DFT results

PbSi3C4 [P3m1] by GFN1-xTB (tight binding) → volume 13 Å³/atom
RuCoNi [Cm], +1.2% (100) biaxial strain by SevenNet-0 (machine-learned potential) → volume 12 Å³/atom
KVSe2 [R3m] by PET-OMat-S (machine-learned potential) → volume 24 Å³/atom
Sr3ZrTi2O9 [P-3m1] by LDA → volume 12 Å³/atom
MoCrO6 [Amm2] by optB88-vdW → volume 14 Å³/atom
CsCu2I3 [Cmcm], +1.5% (010) biaxial strain by PET-OMat-S (machine-learned potential) → volume 38 Å³/atom [experiment: unstrained CsCu2I3 (Cmcm): volume 34.94 Å³/atom (diffraction)]
ordered Cd0.75Zn0.25S [P-43m] by r²SCAN → volume 24 Å³/atom
Sr2HfPbO6 [Fm-3m] by GGA-PBEsol → volume 14 Å³/atom
rock-salt AgCl [Fm-3m], +2% (001) biaxial strain by GFN1-xTB (tight binding) → volume 22 Å³/atom [experiment: unstrained AgCl (Fm-3m): volume 21.33 Å³/atom (diffraction)]
Li4CoCuIn2 [R3m], +1.5% biaxial strain in the (11-20) plane by MACE-MPA-0 (machine-learned potential) → volume 16 Å³/atom
ZnCu2 [I4/mmm], -1% (001) biaxial strain by GGA-PBE → volume 13 Å³/atom
HgPtO3 [Cmcm], at 4 GPa by revPBE → volume 12 Å³/atom
T′-La2CuO4 [I4/mmm], +1.5% uniaxial strain along [100] by GGA-PBEsol → volume 14 Å³/atom [experiment: unstrained La2CuO4 (Cmce): volume 13.63 Å³/atom (diffraction)]
WMoN2 [P63/mmc] by GGA-PBEsol → volume 10 Å³/atom
SrAl2GeO6 [P4/mmm], under 2 GPa pressure by PET-OMat-S (machine-learned potential) → volume 11 Å³/atom
ordered Hf0.75Ti0.25N [Pmm2], -2.25% axial strain in the [001] direction by r²SCAN → volume 11 Å³/atom